Q: What does SevenNet-0 (machine-learned potential) give for La2NAs (P4/nmm) (remark: without LO-TO splitting)?
A: The highest Γ-point phonon frequency is 472 1/cm.

Q: What does rev-vdW-DF2 give for NbMo3Se6Te2 (P3m1)?
A: The average volume per atom is 22.0 Å³ per atom.

Task: estimate the r²SCAN+D3(BJ) result for C6H16B2Cl4N2 (P-1).
Answer: average volume per atom 9.8 Å³ per atom

Q: What does HSE give for Ti5RuFe4 (P4/mmm)?
A: The near-Fermi-level density of states (DOS, window half-width ≈ 0.2 eV) is 0.114 states/eV per atom.

Q: What does TPSS give for TaSiC2 (Pmm2)?
A: The average volume per atom is 11.6 Å³ per atom.

Task: estimate the WC result for Rb2Ag2HfSe4 (C222).
Answer: calculated VBM–CBM gap 1.41 eV

Task: estimate the GGA-PBEsol result for Pt6GeSi2 (Fmmm) (-0.8% (001) biaxial strain).
Answer: near-Fermi-level density of states (DOS, window half-width ≈ 0.2 eV) 0.263 states/eV per atom, E_strained − E_unstrained 2.933 meV per atom and avg. in-plane stress (+ = tension) -3.477 GPa

Q: What does r²SCAN give for BaCuSeF (P4/nmm)?
A: The formation energy from the elements is -2.27 eV atom⁻¹.

Task: estimate the SOGGA result for MgAgZn2Te4 (Ama2).
Answer: average volume per atom 29.4 Å³ per atom

Task: estimate the WC result for ordered Hf0.5Ti0.5GeO4 (I-4) (+0.8% (001) biaxial strain).
Answer: average volume per atom 10.0 Å³ per atom

Task: estimate the MEAM (force field) result for Cr3FeCo4 (I4/mmm).
Answer: G_VRH 49.31 GPa, Hill Young's modulus EH 136.8 GPa, polycrystalline Poisson's ratio ν (Hill average) 0.387, longitudinal sound speed in the polycrystalline material 5.716 km s⁻¹, transverse wave speed cT in a polycrystalline solid 2.453 km s⁻¹ and θD from elastic constants 367.4 K

Task: estimate the GGA-PBEsol result for Ba2FeZnN (P4/mmm) (remark: not the ground state; doubtful).
Answer: calculated VBM–CBM gap 0.00 eV

Task: estimate the GGA-PBEsol result for La2AlLuO6 (Pm) (+1% [001] uniaxial strain) (remark: doubtful).
Answer: directionally averaged hole effective mass (harmonic mean) 2.293 m_0

Task: estimate the HSE result for Ag3CoCu6Al2 (Cm).
Answer: near-Fermi-level density of states (DOS, window half-width ≈ 0.4 eV) 0.248 states/eV per atom, DOS spin polarization near EF -2.86 % and largest on-site spin moment 2.048 μB

Task: estimate the DFT-LDA result for VAu3 (Pm-3m).
Answer: net magnetization 0.82 μB per atom

Task: estimate the BEEF-vdW result for Nb5Te4 (I4/m).
Answer: calculated VBM–CBM gap 0.00 eV

Task: estimate the HSE result for RhCo2Ir2Al5 (P4/mmm) (on the lattice of RhCo2Ni2Al5).
Answer: net magnetization 0.13 μB per atom

Q: What does mBJ give for Sc4P2SbAsO16 (Immm) (+1.2% [010] uniaxial strain)?
A: The calculated min. direct gap is 2.689 eV.

Q: What does r²SCAN+SOC give for ordered BaZn0.5Mg0.5 (Imm2)?
A: The calculated VBM–CBM gap is 0.00 eV.

Task: estimate the HSE result for La2TiNiO6 (R-3).
Answer: largest on-site spin moment 1.703 μB
Experimentally, La2TiNiO6 (P21/c) has an ordered moment of 2.05 μB (for Ni, 1.5 K, neutron powder diffraction).

Q: What does GGA-PBEsol give for PtAg3Cu4 (Pmm2) (+1.5% (010) biaxial strain)?
A: The near-Fermi-level density of states (DOS, window half-width ≈ 0.2 eV) is 0.249 states/eV per atom, the E_strained − E_unstrained is 2.567 meV per atom and the avg. in-plane stress (+ = tension) is 1.828 GPa.

Task: estimate the GGA-PBEsol result for NaCdF3 (R3c).
Answer: strong optical absorption onset E_onset at 10 μm⁻¹ 4.829 eV, R at 589 nm 4.414 %, RI at 589 nm 1.532, extinction coefficient κ (λ = 589 nm) 0.000, RI at 193 nm 1.617 and extinction coefficient κ (λ = 193 nm) 0.486

Task: estimate the PET-OMat-S (machine-learned potential) result for Hf2MnCo3 (R-3m).
Answer: bulk elastic modulus 164 GPa

Q: What does r²SCAN give for Sc6ZnS2 (P-62m)?
A: The crystal density is 3.853 g/cm3, the mean nearest-neighbor separation is 2.767 Å, the a-axis length is 7.324 Å, the unit-cell parameter c is 3.705 Å and the mean bond length between the S site and its 9 nearest neighbours is 2.838 Å.

Q: What does GGA-PBEsol give for Ru4RhNi (P3m1) (P = 2.5 GPa)?
A: The average volume per atom is 12.9 Å³ per atom.

Task: estimate the HSE result for GeSiCSn (I212121).
Answer: electron effective mass m* 0.32 m_0

Task: estimate the GGA-PBEsol result for BaSr3S4 (P4/mmm).
Answer: θD from elastic constants 308.5 K

Q: What does LAK give for CsTaAs2O8 (C2/m)?
A: The calculated VBM–CBM gap is 3.84 eV.

Q: What does r²SCAN give for TiReAs2 (Pmc21)?
A: The average volume per atom is 16.2 Å³ per atom.

Task: estimate the HSE result for Ga7P2Bi4Sb (R3m).
Answer: average volume per atom 28.0 Å³ per atom

Q: What does RPA@r²SCAN give for Ta2Cr3C2N3 (P3m1)?
A: The formation energy from the elements is -0.48 eV atom⁻¹.

Q: What does PET-OMat-S (machine-learned potential) give for Sc4CSeS2 (P-1) (+2.4% (001) biaxial strain)?
A: The E_strained − E_unstrained is 11.51 meV per atom and the avg. in-plane stress (+ = tension) is 4.282 GPa.